Computed values

orthorhombic CdZnSSe [Pmn2_1], (110)-oriented surface, slab thickness = 14.0 Å; hybrid DFT (HSE06); calculated minimum direct band gap 2.472 eV [experiment: Cd0.5Zn0.5S0.5Se0.5 (wurtzite, P63mc): band gap = 2.43 eV (film, 300 K, optical transmission)]
orthorhombic RbBeCl3 [Cmc2_1], point defect V_Be⁰, supercell of 30 atoms; DFT (r2SCAN); average outward breathing displacement of the defect's nearest neighbours -0.238 Å; largest displacement magnitude among host-lattice atoms 1.448 Å